Simulation summary

Within PET-MAD-S 1.6+D3(BJ) (machine-learned potential), Si2CGe in I-42d (-1% biaxial strain in the (001) plane) is found to have a lowest optical phonon at the zone centre (negative if imaginary) of 163.7 cm⁻¹. Within GGA-PBE, HgMgS2 in R3m (on the lattice of MgCdS2) is found to have a lowest optical phonon at the zone centre (negative if imaginary) of 44.64 cm⁻¹. Zr3Si3N8 in R3 was studied in GGA-PBE, where its hole mass (harmonic mean over directions) equals 1.425 m_e. TaW6 in Fmmm (+2% biaxial strain in the (010) plane, other dimensions held) was studied in GGA-PBE, where its calculated band gap equals 0.0 eV. Experiment gives unstrained InN (P63mc) a volume of 15.39 Å³/atom (diffraction). cubic indium(III) nitride (-3% biaxial strain in the (001) plane) was studied in PET-OMat-S (machine-learned potential), where its volume equals 16 Å³/atom. Within LAK, InNiCo in P3m1 (+1% biaxial strain in the (0001) plane) is found to have a calculated band gap of 0.0 eV. SnSi3Ge4 in Cm (+1.5% biaxial strain in the (100) plane) was studied in GFN1-xTB (tight binding), where its density of states within about 0.2 eV of the Fermi level equals 0.065 states/eV per atom. Within r2SCAN+D3(BJ), a sheet of TiTe2 (remark: without LO-TO splitting) is found to have a highest zone-center phonon of 275 cm-1.